| formula | symmetry | case | theory | remark | result | lab value |
|---|---|---|---|---|---|---|
| Bi2Sn2Te5 | P-3m1 | - | r²SCAN+rVV10 | - | free path beyond which half of the heat is carried at 300 K by the Boltzmann equation in r2SCAN 10.7 nm; share of the heat-carrying phonons' scattering that is by four-phonon collisions at 300 K by the Boltzmann equation in r2SCAN 11.8 % | - |
| Fe3Si2O8 | P21/c | temperature: 300 | HSE | without scattering by spins | lattice thermal conductivity in its best direction at 300 K by the Boltzmann equation in HSE06 6.75 W/(m K); mean lattice thermal conductivity with one isotope of each element at 300 K by the Boltzmann equation in HSE06 6.10 W/(m K); lattice thermal conductivity along a at 300 K by the Boltzmann equation in HSE06 5.80 W/(m K); lattice thermal conductivity along b at 300 K by the Boltzmann equation in HSE06 6.75 W/(m K); lattice thermal conductivity along c at 300 K by the Boltzmann equation in HSE06 5.74 W/(m K) | - |
| LaInO | P4/nmm | (101) surface | r²SCAN | - | work function 2.8 eV | - |
| Pt2Sc7Te2 | Imm2 | - | r²SCAN+rVV10 | the magnetic order is undecided | net moment 0.1 μB/atom | - |
| delafossite LuAgO2 | R-3m | - | HSE | - | electronic permittivity 4.31; lowest optical vibration at Γ 78 cm⁻¹; highest vibration at Γ, with the longitudinal shift 644 cm⁻¹ | - |
| AlDy3S6 | Cmc21 | wavelength: 355, thickness: 2000, diameter: 80, bias: 5, gap: HSE06, bands: semilocal | a photodiode's simulation (drift-diffusion, with HSE06's gap and AMSET on r²SCAN's bands) | - | photodiode bandwidth 1.73 GHz; quantum efficiency at 355 nm 100 %; bandwidth-efficiency product 1.72 GHz; saturation current density 224.6 A/cm² | - |
| Ta3GaO9 | Pmc21 | (100) surface plane | r²SCAN | - | ionization energy 7.7 eV | - |
| BeZn3Te4 | P-43m | - | HSE | - | theoretical band gap 2.7 eV | - |
| CdRb2SiSe4 | I-42m | - | DD-r²SCANH with spin-orbit coupling | - | excess of the least direct gap over the band gap by DD-r2SCANH 0.00 eV | - |
| Ga2Rb3As2 | Immm | wavelength: 1550, thickness: 10 | r²SCAN | - | redness a* 0.00; yellowness b* 1; chroma C* 1; share of sunlight that a flat surface absorbs 75 %; transmittance of daylight through a film 10 nm thick 57 %; width of the hyperbolic range of photon energy 0.43 eV | - |
| Ba2H2O | Ibam | - | HSEsol | - | static permittivity 9 | - |
| TaSe | R-3m | - | r²SCAN+D4 | - | energy of formation -0.7 eV/atom | - |
| tin niobate | C2/c | - | HSE | - | theoretical band gap 2.6 eV | optical gap = 2.33 eV (roughly, with about 2.45 eV in most powders from a flux, at an unstated temperature, by diffuse reflectance) |
| kyawthuite (bismuth antimonate) | - | - | r²SCAN | - | theoretical band gap 3.3 eV | - |
| Ru3Sc3CP2 | P-62m | - | r²SCAN | - | density 6.77 g/cm³; energy above competing phases 95 meV/atom; cohesive energy 5.97 eV/atom; states at Fermi level 0.36 per eV per atom | - |
| Hf2BC | Cmcm | - | the Boltzmann equation for a metal (on r²SCAN's electron-phonon coupling, with PBEsol's spin-orbit correction) | - | mean free path of electrons at 300 K in r2SCAN, with any correction for spin-orbit coupling 8.2 nm; phonon-limited resistivity at 300 K in r2SCAN, with any correction for spin-orbit coupling 22.03 μΩ cm; resistivity at 300 K of a square wire 8 nm wide in r2SCAN, with any correction for spin-orbit coupling 26.4 μΩ cm; Drude lifetime of the electrons at 300 K in r2SCAN, with any correction for spin-orbit coupling 13.9 fs; ratio of the highest to the lowest resistivity by direction 2.11; phonon-limited resistivity at 300 K along the best direction 15.09 μΩ cm | - |